Simulation summary

[r²SCAN] orthorhombic Al2NiFe in Pmmm, #47: volume = 12.2 Å³/atom
[r²SCAN] alpha-BaZrP2O8 in C2/m, #12: formation energy = -3.08 eV/atom
[r²SCAN+rVV10] Cs2NaYBr6 in I4/m: calculated band gap = 4.73 eV
[r²SCAN] orthorhombic PtLa2Si3 in Fmmm, #69: net magnetic moment = 0.00 μB/atom
[r²SCAN+rVV10] VFeNi6 in Fm-3m: largest atomic moment = 3.32 μB, magnetisation = 0.76 T, size of the spin polarisation at Fermi level = 19 %, lead of parallel spins over the best other order = 30 meV per magnetic atom
[r²SCAN] rhombohedral NbCrBa2O6 in R-3m, #166: formation energy = -3.01 eV/atom
[r²SCAN] orthorhombic potassium calcium chloride: calculated band gap = 6.38 eV
[GGA-PBE] Mg2Y Laves phase: formation energy = -0.09 eV/atom; vs experiment: formation enthalpy = -36.01 kJ/mol (calorimetry)